With HSE06, we obtain for GaAlZn2Ag2Te6 [P1, No. 1] a calculated band gap of 1.13 eV.
Calculations on Rb2AsOF5 [I4mm, No. 107] with HSE06 yield a calculated band gap of 5.48 eV.
With LAK, we obtain for La2Cd4Zn2GaSn [C222] a calculated band gap of 0.00 eV.
With DSH, we obtain for In2BaO4 [Fd-3m, No. 227] (at 6 GPa) a calculated band gap of 4.52 eV. Experiment gives In2BaO4 (monoclinic, P21/c) at ambient pressure a band gap of 2.8 eV (powder, diffuse reflectance).
With WC, we obtain for HgZnMgO3 [P2/m, No. 10] (+2% uniaxial strain along [001]) a calculated band gap of 0.94 eV.
Calculations on PbBaTe2 [R-3m, No. 166] with LDA yield a calculated band gap of 1.49 eV.
Calculations on SnNbBa2O6 [P4/mmm, No. 123] with PBEsol yield a calculated band gap of 0.00 eV.
With HSE06+D3(BJ), we obtain for Zr4HfS3Se7 [P3m1, No. 156] a calculated band gap of 1.01 eV.
Calculations on InBa2O3Br [P4/nmm, No. 129] (+1% biaxial strain in the (001) plane) with evGW@r2SCAN yield a calculated band gap of 3.59 eV.
Calculations on MgScTiCSn [Pmmm, No. 47] (+2.25% uniaxial strain along [010], other dimensions held) with HSE03 yield a calculated band gap of 0.00 eV.
With PBEsol+D3(BJ), we obtain for Ga4CN2O [I-42m, No. 121] (on the lattice of Al4CN2O) a calculated band gap of 2.15 eV.
With HSE06, we obtain for LaTiC [Pmmn] a calculated band gap of 0.00 eV.
With GFN1-xTB (tight binding), we obtain for Si3C [R-3m, No. 166] a calculated band gap of 0.00 eV.
Calculations on PtTe [R-3m, No. 166] (+1.6% biaxial strain in the (0001) plane) with HSE06+D3(BJ) yield a calculated band gap of 0.00 eV. When unstrained PtTe (R-3m) is measured, the band gap is 0 eV (a metal, no gap).
Calculations on Zr3ON [R-3] with HISS yield a calculated band gap of 0.00 eV.
With r2SCAN, we obtain for ferroelectric NbLiO3 [R3c, No. 161] (+2% biaxial strain in the (0001) plane, other dimensions held) a calculated band gap of 3.96 eV. When unstrained NbLiO3 (R3c) is measured, the optical gap is 3.85 eV (optical absorption).